Calculated properties

DFT (LDA) run on fcc argon finished: V/N = 30 Å3/atom
optPBE-vdW run on CoNiSn6 (space group #148) finished: V/N = 24 Å3/atom
DFT-r2SCAN run on MgCr2O4 (space group Fd-3m) (remark: not the ground state) finished: V/N = 10 Å3/atom [lab value: volume = 10.33 Å³/atom (diffraction)]
PET-MAD-S 1.6 (machine-learned potential) run on ordered Y3Ru2Zn0.5Cd0.5 (space group #123), -1.5% [001] uniaxial strain finished: V/N = 21 Å3/atom
DFT-r2SCAN run on CoPtPd2Si5 (space group P3m1) finished: V/N = 15 Å3/atom
DFT-r2SCAN run on Ba2PtHgN (space group P4/mmm) finished: V/N = 27 Å3/atom
MACE-MPA-0 (machine-learned potential) run on K5AuP2 (space group R-3m) finished: V/N = 30 Å3/atom [lab value: K5AuP2 (P63/mmc): volume = 32.18 Å³/atom (diffraction)]
DFT-PBEsol run on ordered TiW0.5Mo0.5Co4 (space group #156), 6 GPa finished: V/N = 11 Å3/atom
BEEF-vdW run on Bi8Te3 (space group R-3m), at 2 GPa finished: V/N = 36 Å3/atom
DFT-PBEsol run on BaGe7P12 (space group #148), -2% (0001) biaxial strain finished: V/N = 21 Å3/atom
r2SCAN+D3(BJ) run on AsS2 (space group C2/m) finished: V/N = 21 Å3/atom
PET-MAD-S 1.6 (machine-learned potential) run on Mo16AgAu (space group C2/m), +0.8% uniaxial strain along [100] finished: V/N = 16 Å3/atom
DFT-r2SCAN run on Pb2CdSnSe2S2 (space group #6), +0.8% (100) biaxial strain finished: V/N = 26 Å3/atom
SevenNet-0 (machine-learned potential) run on RhCo3Ni2Ga6 (space group I4/mmm), -3% biaxial strain in the (110) plane finished: V/N = 12 Å3/atom
DFT-PBEsol run on Ga5Al2P4Sb3 (space group #160), -1.2% (10-10) biaxial strain finished: V/N = 23 Å3/atom
DFT-r2SCAN run on ordered Ta0.25Nb0.75C (space group #221) finished: V/N = 11 Å3/atom
DFT-r2SCAN run on TiCoCu (space group I4mm), +0.8% biaxial strain in the (001) plane finished: V/N = 13 Å3/atom
DFT-r2SCAN run on NiPb4 (space group #152) finished: V/N = 26 Å3/atom
DFT (LDA) run on TiSb3P (space group #6), +3% [010] uniaxial strain finished: V/N = 23 Å3/atom
DFT-PBEsol run on AgSn2Sb3 (space group #8) finished: V/N = 33 Å3/atom
DFT (LDA) run on Cs2RbIrO6 (space group Fm-3m) finished: V/N = 18 Å3/atom
MACE-MPA-0+D3(BJ) (machine-learned potential) run on C4H5NO4Se (space group #2), +1.6% [010] uniaxial strain finished: V/N = 11 Å3/atom
r2SCAN+D3(BJ) run on C4S6 (space group #14), -2% (010) biaxial strain finished: V/N = 19 Å3/atom [lab value: unstrained C4S6 (P21/c): volume = 19.03 Å³/atom (293 K, diffraction)]
GFN1-xTB (tight binding) run on AlB3N4 (space group #38) finished: V/N = 8 Å3/atom
DFT-PBEsol run on PdNi2CuIn6 (space group Pm) finished: V/N = 18 Å3/atom
WC run on LuMg2La (space group #225) finished: V/N = 27 Å3/atom
DFT-PBEsol run on ordered PbSe0.5Te0.5 (space group #164) finished: V/N = 38 Å3/atom
DFT-r2SCAN run on PbSiGe2 (space group Pmm2) finished: V/N = 26 Å3/atom
DFT-r2SCAN run on ordered Zr0.75Ti0.25CoGe (space group #6), +2.4% [100] uniaxial strain finished: V/N = 15 Å3/atom
DFT (LDA) run on Cd5OSe4 (space group #119) finished: V/N = 24 Å3/atom
PET-OMAD-S (machine-learned potential) run on AlCuSSe (space group #12) finished: V/N = 18 Å3/atom
DFT-r2SCAN run on YS2 (space group P21/c) finished: V/N = 20 Å3/atom